Computed values

## MoGeO4(010) surface in Cmmm, film thickness 13.4 Å
PBE results
remark: not the ground state
highest spin magnetic moment among all atomic sites: 1.205 μ_B

## CdGeO3(11-20) surface in R-3c, film thickness 10.6 Å
PBEsol results
remark: doubtful: the cells may differ in a second way, such as a distortion that only some of them made, so their differences needn't come from the stated change
VBM depth below vacuum: 6.28 eV

## rock salt TaC in Fm-3m
r2SCAN results
remark: doubtful
electronic DOS in a window of about ±0.4 eV centered on the Fermi energy: 0.305 states/eV per atom

## Y2LuScTa4O16 in C2
PBE results
remark: doubtful: it includes the strain energy of another functional's geometry
mixing enthalpy with respect to C2 YScTa2O8 and C2 YLuTa2O8: 1.199 meV atom⁻¹

## Ge5SiP6 in Cm
PBE+D3(BJ) results
formation energy: -0.04 eV per atom

## NbW2 in I4/mmm, (001) surface, 4.8 Å film
PET-OMat-S (machine-learned potential) results
γ_surf: 3.97 J/m^2

## Al4ZnPd in I422, Cd_Zn defect, site fraction 1/4
PBE results
electronic DOS in a window of about ±0.4 eV centered on the Fermi energy: 0.352 states/eV per atom

## ordered Cd0.5Zn0.5Se(11-20) surface in R3m, film thickness 12.6 Å
HSE06@PBE results
theoretical energy gap: 2.10 eV
measured: bulk Cd0.5Zn0.5Se (alloy, F-43m): band gap 2.1 eV (experimental value quoted from Adachi's 2009 compilation)

## Hg3STe2 in P3m1
r2SCAN results
lattice parameter along the a axis: 4.508 Å
lattice constant c: 11.03 Å

## ordered Ga0.5Al0.5P in I-42d, In_Al defect, site fraction 1/8
r2SCAN results
remark: doubtful: it includes the strain energy of another functional's geometry
ΔE_sub: 0.90 eV

## ordered InSe0.5S0.5 in R3m, 2D form, 2L
HSE06@PBE results
remark: doubtful
VBM depth below vacuum: 6.45 eV

## Li, (11-20) film, about 8 Å thick, with Ag for the outermost Li
LDA results
work function: 4.33 eV

## GaInAsSb in R3m
MACE-MPA-0 (machine-learned potential) results
mean atomic volume: 29.7 Å³ per atom

## rutile HfO2(001) surface in P42/mnm, film thickness 8.0 Å
HSE06@PBE results
VBM depth below vacuum: 6.45 eV

## HfTiS6 in Pm, sheet, 2 layers
LDA results
remark: doubtful
VBM depth below vacuum: 5.98 eV

## BC8 Ge(110) surface, 4.9 Å slab, dangling bonds saturated with H
PBE results
electron affinity (EA): 3.39 eV

## wurtzite InN(11-20) surface in P63mc, film thickness 5.3 Å
PBE results
VBM depth below vacuum: 5.18 eV

## tetragonal FeTe
rev-vdW-DF2 results
mean atomic volume: 21.1 Å³ per atom
measured: FeTe (P63/mmc): volume 17.67 Å³/atom (diffraction)

## osbornite (TiN), O_N defect, site fraction 1/16
SevenNet-l3i5 (machine-learned potential) results
ΔE_sub: -1.35 eV

## ordered PbS0.5Se0.5(010) surface in C2/m, film thickness 10.5 Å
LDA results
average nearest-neighbour interatomic distance: 2.844 Å
slab thickness d between the centres of the outermost atoms: 8.396 Å
closest atom–atom distance: 2.760 Å

## Mn in Fm-3m
MEAM (force field) results
mean atomic volume: 12.5 Å³ per atom
measured: Mn (I-43m): volume 12.20 Å³/atom (diffraction)

## molybdite (MoO3), 2D form, layer number N = 1
rev-vdW-DF2 results
cleavage energy: 0.28 J/m^2

## Li3Cl2I in I4/mmm
MACE-MPA-0 (machine-learned potential) results
formation energy: -1.66 eV per atom

## VZrHfN3(11-20) surface in P3m1, film thickness 6.3 Å
PBE results
remark: doubtful
electronic DOS in a window of about ±0.2 eV centered on the Fermi energy: 0.571 states/eV per atom

## TaTiGe2Si2 in F222
r2SCAN results
lattice parameter along the a axis: 4.904 Å
b: 8.511 Å
lattice constant c: 8.669 Å
calculated density: 7.897 g/cm^3
average nearest-neighbour interatomic distance: 2.572 Å
closest atom–atom distance: 2.552 Å

## ordered Mg0.75Zn0.25O in Pm-3m
SevenNet-l3i5 (machine-learned potential) results
mean atomic volume: 9.8 Å³ per atom

## PdPt5Ge3 in Amm2, (010) surface, 11.8 Å film
PBEsol results
work function: 5.16 eV

## Pb2Mo(0001) surface in P6222, film thickness 15.1 Å
PBEsol results
work function: 4.13 eV

## InGa3Al2N6 in P-4m2
SevenNet-l3i5 (machine-learned potential) results
bulk elastic modulus: 165 GPa

## Ni3Co3Pd2Fe in P31m
optB88-vdW results
remark: doubtful: it includes the strain energy of another functional's geometry
mixing enthalpy with respect to P3m1 FeCoNi and P3m1 PdCoNi: -18.41 meV atom⁻¹

## Sn3S5Se in P3m1, Sb_S defect (site 3 of 5), 20% Sb-doped
PBE+D3(BJ) results
lattice parameter along the a axis: 3.683 Å
lattice constant c: 18.34 Å
⟨dNN⟩ (dopant site, 3-fold coordination): 3.068 Å
ΔV/V (per-atom volumes): 4.016 %

## SnCu3 in P63/mmc, Bi_Sn defect, site fraction 1/6
PW91 results
electronic DOS in a window of about ±0.4 eV centered on the Fermi energy: 0.265 states/eV per atom